Cr3Te4 (C2/m): theory against experiment

Net moment: calculated: BEEF-vdW 1.413 μB/atom; r2SCAN+rVV10 1.429 μB/atom; GGA-PBEsol 1.384 μB/atom; HSE 1.429 μB/atom; r²SCAN 1.429 μB/atom; LAK 1.429 μB/atom; GGA-PBE 1.428 μB/atom | lab: 0.986 μB (saturation moment per atom, monoclinic); 0.857 μB (saturation moment per atom, approximate, printed per Cr atom)
Bulk modulus: calculated: r2SCAN+rVV10 56 GPa; r²SCAN 53 GPa | lab: 43 GPa (powder, synchrotron XRD in diamond anvil cell to 30 GPa)
Resistivity at 300 K: calculated: GGA-PBEsol 55 μΩ cm | lab: 1000 μΩ cm (300 K)